Simulation summary

perovskite potassium magnesium trifluoride, wavelength: 165
functional: HSE06 with independent particles
α at 165 nm based on the HSE06 electronic structure: 0 per μm
HSE06 high-frequency dielectric constant in the independent-particle approximation: 1.97
Abbe number νd calculated with HSE06 bands: 132.6
experiment: electronic permittivity 1.85 (single crystal, infrared reflectivity at room temperature)